RuScZr (Pmmm)
functional: PET-OMat-S (machine-learned potential)
V/N: 19.2 A^3/atom

ordered In0.75Ga0.25Te (Pmmm), -1.6% uniaxial strain along [010]
functional: DFT (PBEsol)
V/N: 28.0 A^3/atom

methane (I-43m)
functional: HSE06+D3
remark: doubtful: two programs disagree under rVV10
V/N: 9.4 A^3/atom

Fe10V2Y (Immm)
functional: DFT (PBE)
V/N: 12.9 A^3/atom

Fe2ZnSi (P4/mmm)
functional: MS-B86bl
V/N: 11.1 A^3/atom

CdAg2SiTe4 (I-4)
functional: hybrid DFT (HSE06)
V/N: 31.7 A^3/atom

SnGeSe2 (C2/m)
functional: SCAN+rVV10
V/N: 24.3 A^3/atom

Sr2Ge3Se8 (C2/m)
functional: PET-OMAD-S (machine-learned potential)
V/N: 26.1 A^3/atom

NiLaO3 (Imma)
functional: MACE-MPA-0 (machine-learned potential)
V/N: 11.9 A^3/atom
measured: NiLaO3 (R-3c): volume = 11.25 Å³/atom (diffraction)

Zr5VC6 (C2/m)
functional: PET-MAD-S 1.6 (machine-learned potential)
V/N: 12.4 A^3/atom

HgPb3S3Se (R3m)
functional: DFT (r2SCAN)
V/N: 25.8 A^3/atom

MnWVGe (F-43m)
functional: DFT-LDA
remark: not the ground state; doubtful
V/N: 12.9 A^3/atom

Ni2ZnLu2 (Immm), -3% uniaxial strain along [100]
functional: hybrid DFT (HSE06)
V/N: 17.5 A^3/atom

Fr3HF2 (P-3m1)
functional: HSEsol
V/N: 29.4 A^3/atom

Al4Pt3Ru (P4/mmm)
functional: DFT (PBEsol)
V/N: 13.9 A^3/atom

SrSnS3 (Cmcm)
functional: HSE12+SOC
V/N: 22.8 A^3/atom

AuCoCaSi2 (I-4m2)
functional: DFT (r2SCAN)
V/N: 16.9 A^3/atom

CsScMgF6 (P312)
functional: SevenNet-0 (machine-learned potential)
V/N: 19.1 A^3/atom

Cu5Ni2Rh (C2/m)
functional: DFT (PBEsol)
V/N: 11.4 A^3/atom

Mn2Al3Ga3 (C222)
functional: PET-OMat-S (machine-learned potential)
V/N: 14.4 A^3/atom

Ga4Pd3Pt (R3)
functional: DFT (PBEsol)
V/N: 14.6 A^3/atom

Mn2FeS4 (C2/m)
functional: SevenNet-l3i5 (machine-learned potential)
V/N: 13.2 A^3/atom

RhLi3H6 (C2/m)
functional: DFT (PBEsol)
V/N: 7.7 A^3/atom

Pd9AuSn2 (P-3m1)
functional: DFT (PBEsol)
V/N: 15.6 A^3/atom